Calculated properties

GW (G0W0@PBE) run on Y2SeTe2 (space group No. 187) finished: theoretical band gap = 1.5 eV
GGA-PBE run on Mn2PCl (space group No. 187), in the unit cell of Mn2AsCl finished: magnetic moment per atom = 0.0 Bohr magnetons per atom
GFN1-xTB (tight binding) run on InP (space group No. 194) finished: volume per atom = 21 Å³/atom; vs experimental value: InP (F-43m): volume 25.41 Å³/atom (diffraction)
DFT-LDA run on AlB3P4 (space group No. 215) finished: crystal density = 2.823 g/cc, average nearest-neighbor distance ⟨d_NN⟩ = 2.040 Å, unit-cell edge length a = 4.760 Å, average of the 4 shortest interatomic distances from the B site = 2.014 Å
GGA-PBE run on In5Ga2P4As3 (space group R3m), +3% biaxial strain in the (11-20) plane, other dimensions held finished: strain energy = 18.38 meV per atom, average in-plane stress (σ_xx + σ_yy)/2 (tensile > 0) = 3.564 GPa
MACE-MPA-0 (machine-learned potential) run on Cu8ZnCdO10 (space group R-3m) finished: formation energy = -0.7 eV per atom
PET-OMat-S (machine-learned potential) run on Pb2SSe (space group No. 166), external pressure of 4.5 GPa finished: lowest zone-center optical phonon frequency (negative if imaginary) = 58.64 1/cm
r²SCAN run on rutile CoF2, (001)-plane biaxial strain: -2.4% finished: magnetic moment per atom = 0.0 Bohr magnetons per atom
GFN1-xTB (tight binding) run on wurtzite GaN (space group P63mc), +1% uniaxial strain along [11-20], other dimensions held finished: strain energy = 0.705 meV per atom, uniaxial stress (tension positive) = 1.729 GPa
GGA-PBEsol run on CuInW2O8 (space group No. 3) finished: volume per atom = 11 Å³/atom; vs experimental value: CuInW2O8 (C2/c): volume 11.68 Å³/atom (diffraction)
HSE run on ZnSiN2 (space group R3m), +3% biaxial strain in the (10-10) plane, other dimensions held finished: theoretical band gap = 1.6 eV
GGA-PBEsol run on HfSn2SSe5, atomically thin sheet, +1.5% equibiaxial in-plane strain finished: theoretical band gap = 0.4 eV
optB88-vdW run on PtNiAl2 (space group No. 123), sheared by +1.12% between the [010] and [001] axes finished: lowest zone-center optical phonon frequency (negative if imaginary) = 90.14 1/cm
GGA-PBEsol run on Ga2AlN3 (space group No. 36), (001)-plane biaxial strain: -1.6% finished: volume per atom = 11 Å³/atom
AM05 run on Sr2TiNbO6 (space group No. 87), (001)-plane biaxial strain: -3% finished: density of electronic states g(E) within roughly 0.2 eV on either side of the Fermi level = 0.209 states/eV per atom, strain energy = 24.00 meV per atom, average in-plane stress (σ_xx + σ_yy)/2 (tensile > 0) = -10.45 GPa
GGA-PBE run on EuGa4 (space group No. 139), (001)-plane biaxial strain: +4.5% finished: magnetic moment per atom = 1.4 Bohr magnetons per atom; vs experimental value: unstrained EuGa4 (I4/mmm): saturation moment per atom 1.38 μB (single crystal, in a saturating field, saturation magnetization)
SevenNet-l3i5 (machine-learned potential) run on PbSi3C2Ge2 (space group No. 35), uniaxially strained by -3% along [001] (remark: doubtful: it relaxed to a cell whose proportions differ from the given one's by over 8%) finished: volume per atom = 18 Å³/atom
MACE-MPA-0 (machine-learned potential) run on CdZn4S5 (space group No. 160), (10-10)-plane biaxial strain: -2.4% finished: strain energy = 8.925 meV per atom, average in-plane stress (σ_xx + σ_yy)/2 (tensile > 0) = -2.820 GPa
SevenNet-l3i5 (machine-learned potential) run on SbRuO3 (space group No. 161) finished: isotropic shear modulus μ (Hill approximation) = 35.10 GPa, Young's modulus (Voigt–Reuss–Hill average) = 97.09 GPa, elastic stiffness constant C11 = 214.9 GPa, elastic stiffness constant C12 = 174.8 GPa, elastic stiffness constant C13 = 102.7 GPa, elastic stiffness constant C33 = 139.4 GPa
GGA-PBE run on Sn2CSe6 (space group No. 21) finished: formation energy = 0.2 eV per atom
revPBE+U+D4 run on Mg2ZnO3 (space group P-3m1) finished: lowest zone-center optical phonon frequency (negative if imaginary) = 107.3 1/cm, average high-frequency dielectric constant = 3.433, mean long-wavelength refractive index = 1.853, optical birefringence (extraordinary minus ordinary) = 0.022
GGA-PBE run on Mn2SeTe (space group P4/mmm) (remark: not the ground state) finished: lowest zone-center optical phonon frequency (negative if imaginary) = 26.50 1/cm
GGA-PBE run on GaAl4As5 (space group No. 44), uniaxially strained by +1% along [001] finished: theoretical E_g^dir = 1.316 eV
WC run on CoFe2O4 (space group Fd-3m) finished: density of electronic states g(E) within roughly 0.4 eV on either side of the Fermi level = 0.780 states/eV per atom, spin polarization near the Fermi level = -90.84 %, maximum atom-resolved spin moment = 2.106 μ_B